zirconium ditelluride (ZrTe2) [P63/mmc, No. 194] by DFT (LDA) => mean atomic volume 29.4 Å3/atom
h-boron nitride by vdW-DF-cx => mean atomic volume 8.8 Å3/atom; vs experiment: volume = 9.04 Å³/atom (diffraction)